Computed values

* delta′-Ti2N in I41/amd: DFT-LDA density of states within about 0.2 eV of the Fermi energy 0.397 states/eV per atom
* MgZnNI in R3m, at 16 GPa: DFT (PBE) a 3.371 Å, lattice parameter c 18.05 Å, calculated density 6.465 g/cm3, avg. NN distance r_NN 2.317 Å, smallest first-neighbour distance of zinc 2.126 Å, distance from zinc to the furthest atom in its first coordination sphere 2.126 Å
* Mo4S3Se4Te in P3m1: GFN1-xTB (tight binding) (remark: doubtful: it relaxed to a cell whose proportions differ from the given one's by over 8%) compression modulus 52 GPa
* BInP2 in P3m1, no. 156, +3% uniaxial strain parallel to [0001]: DFT (PBEsol) atomic volume 17.9 Å³/atom
* Ba2NbO6Zr in P4/mmm, no. 123: DFT (PBEsol) enthalpy of formation -3.20 eV per atom
* MgZn4O5 in C2/m, -1% biaxial strain in the (001) plane: r2SCAN meta-GGA average electron effective mass 0.25 m0
* rutile SnO2 in P42/mnm, +3% biaxial strain in the (001) plane, other dimensions held: HSE06@PBE computed energy gap 2.19 eV [experiment: unstrained SnO2 (tetragonal, P42/mnm): band gap 3.6 eV]
* CdHgS4Sn2 in P3m1, no. 156: PW91 (remark: doubtful: it relaxed to a cell whose proportions differ from the given one's by over 8%) density of states within about 0.2 eV of the Fermi energy 0.203 states/eV per atom
* hexagonal yttrium orthoferrite in P6_3/mmc, no. 194, (0001) biaxial strain, ε = +3%: DFT-LDA (remark: not the ground state; doubtful) atomic volume 11.9 Å³/atom [experiment: unstrained YFeO3 (Pnma): volume 11.19 Å³/atom (diffraction)]
* Ge2N8Si3Sn in Pm, no. 6: DFT (PBE) (remark: without LO-TO splitting) top zone-centre optical mode 1011 1/cm
* GaN2Sc in P4/mmm, no. 123, -2.4% [100] uniaxial strain, lateral dimensions fixed: PET-OMAD-S (machine-learned potential) elastic strain energy 9.013 meV/atom, uniaxial normal stress (compression negative) -11.78 GPa
* As3CsHg4 in P4/mmm, no. 123: DFT (PBE) lowest optical phonon frequency at Γ (imaginary shown as negative) 16.49 1/cm
* ZrSn2S3Se3 in Cm: r²SCAN+rVV10 average electron effective mass 0.75 m0
* AlN2Sc in C2/m, no. 12, (010) biaxial strain, ε = +1.6%: B3LYP computed energy gap 2.39 eV
* S3Sb4Te3, ultrathin sheet: LAK (remark: doubtful) ionisation energy 6.02 eV
* AsB6N5 in Cm, no. 8: DFT (PBEsol) Voigt–Reuss–Hill shear modulus 263.3 GPa, isotropic Young's modulus in the Voigt–Reuss–Hill (VRH) scheme 609.1 GPa, ν_H 0.157, H_V (empirical estimate) 39.76 GPa, longitudinal acoustic velocity (polycrystalline average) 12.51 km/s